## orthorhombic HgTe (Pnma)
rev-vdW-DF2 results
cell volume per atom: 33.3 Å³/atom
measured: HgTe (F-43m): volume = 33.85 Å³/atom (diffraction)

## tetragonal NiAl₄ (I4/m), -2.4% biaxial strain parallel to (001)
DFT (PBEsol) results
cell volume per atom: 13.9 Å³/atom

## tetragonal Pd₃NiAu₂ (P4/mmm), FM state
DFT (PBEsol) results
cell volume per atom: 14.7 Å³/atom

## monoclinic CaPbSn₂Te₄ (P2/m)
PET-OMAD-S (machine-learned potential) results
cell volume per atom: 32.1 Å³/atom

## tetragonal Co₂FeAl₄ (I4mm)
r2SCAN meta-GGA results
cell volume per atom: 13.0 Å³/atom

## rhombohedral BeCd₆Te₇ (R3)
r2SCAN meta-GGA results
cell volume per atom: 33.1 Å³/atom

## tetragonal Ta₈Mo (I4/mmm)
EAM (force field) results
cell volume per atom: 17.7 Å³/atom

## monoclinic Hf₃TaS₂Te₅Se (Pm), +1.5% biaxial strain parallel to (010)
rVV10 results
cell volume per atom: 28.6 Å³/atom

## orthorhombic HfS₂ (Pnma)
r2SCAN meta-GGA results
cell volume per atom: 17.7 Å³/atom

## hexagonal NiCo₆Ge (P-6m2), +1.5% biaxial strain parallel to (0001)
vdW-DF2 results
cell volume per atom: 12.2 Å³/atom

## hexagonal Ti₂Sn (P6₃/mmc)
SCAN results
cell volume per atom: 18.0 Å³/atom
measured: volume = 17.81 Å³/atom (diffraction)

## monoclinic C₃H₅N₅ (P2₁/c), under an applied pressure of 1 GPa
PET-OMat-S+D3(BJ) (machine-learned potential) results
cell volume per atom: 8.3 Å³/atom
measured: C3H5N5 (P21/c) at ambient pressure: volume = 9.31 Å³/atom (295 K, diffraction)